Calculated properties

| formula | space group | method | result | expt. |
|---|---|---|---|---|
| Pb₂HfZrO₆ | I4mm | DFT-PBEsol | reciprocal of the direction-averaged inverse hole effective mass 0.559 m_0 | - |
| B2 LaZn | - | PET-OMAD-S (machine-learned potential) | atomic volume 24.9 Å³ per atom | volume = 26.37 Å³/atom (diffraction) |